Calculated properties

* cubic ordered Ge0.875Si0.125 in P-43m: r²SCAN atomic volume 22 Å³ per atom
* Rh2TiAl in I4/mmm: r²SCAN atomic volume 14 Å³ per atom
* monoclinic O16TeTi7 in Cm: GGA-PBEsol atomic volume 12 Å³ per atom
* cubic FLa4NO12Ti4 in F-43m: r²SCAN+U atomic volume 13 Å³ per atom
* orthorhombic AlP in Pbca: r²SCAN atomic volume 21 Å³ per atom
* orthorhombic Fe2O3 in Cmc21: r²SCAN+U atomic volume 16 Å³ per atom [expt.: Fe2O3 (R-3c): volume = 10.04 Å³/atom (diffraction)]
* RbBi3O5 in Pc: GGA-PBEsol atomic volume 19 Å³ per atom
* trigonal Ni7Ti2 in P-31m: r²SCAN atomic volume 11 Å³ per atom
* cubic Co3Sn2Zr2 in Pn-3m: r²SCAN atomic volume 17 Å³ per atom
* trigonal Se3Y2 in P-3m1: r²SCAN+rVV10 atomic volume 29 Å³ per atom
* cubic Ge2Ir in Fm-3m: r²SCAN atomic volume 17 Å³ per atom
* orthorhombic BBiHf7O32Si7 in Pmm2: r²SCAN+rVV10 atomic volume 11 Å³ per atom
* orthorhombic C4ReTh3 in Pmmm: r²SCAN+rVV10 atomic volume 17 Å³ per atom
* monoclinic CrFe2Pt4 in C2/m: r²SCAN atomic volume 14 Å³ per atom
* cubic AlPtSi in F-43m: GGA-PBEsol atomic volume 16 Å³ per atom
* monoclinic Cu3Sn4 in C2/m: r²SCAN atomic volume 20 Å³ per atom
* rhombohedral Br2Po2Sr3 in R-3m: r²SCAN+rVV10 atomic volume 38 Å³ per atom
* rhombohedral AlO6Sc3 in R-3: HSE atomic volume 11 Å³ per atom
* monoclinic Ga5O15Sc3TiZn in C2/m: r²SCAN atomic volume 11 Å³ per atom
* triclinic Cl6GdLa17O24 in P1: r²SCAN atomic volume 20 Å³ per atom
* monoclinic Mn18Sc3Sn19 in Cm: r²SCAN atomic volume 20 Å³ per atom
* Mg4Zn7O11 in R-3m: r²SCAN atomic volume 10 Å³ per atom
* tetragonal AsBeK in P4/nmm: r²SCAN+rVV10 atomic volume 21 Å³ per atom
* K2Ti4O9 in P-3c1: r²SCAN+rVV10 atomic volume 13 Å³ per atom
* tetragonal B6Mn7Si2 in I-4m2: r²SCAN atomic volume 9 Å³ per atom
* hexagonal Hf3KN4 in P63mc, spin-paired calculation: r²SCAN atomic volume 13 Å³ per atom
* triclinic As6InSi18 in P1: r²SCAN atomic volume 21 Å³ per atom
* tetragonal Br3Cs4Hg2 in P4/mmm: r²SCAN+rVV10 atomic volume 39 Å³ per atom
* Mg11InSe8S4 in P1, no spin: HSEsol atomic volume 25 Å³ per atom
* rhombohedral Re5WZr3 in R-3: r²SCAN atomic volume 18 Å³ per atom
* Mg2Sc2O5 in Cmcm: r²SCAN atomic volume 11 Å³ per atom
* monoclinic AgAuGaInO4 in P2/c: HSE atomic volume 13 Å³ per atom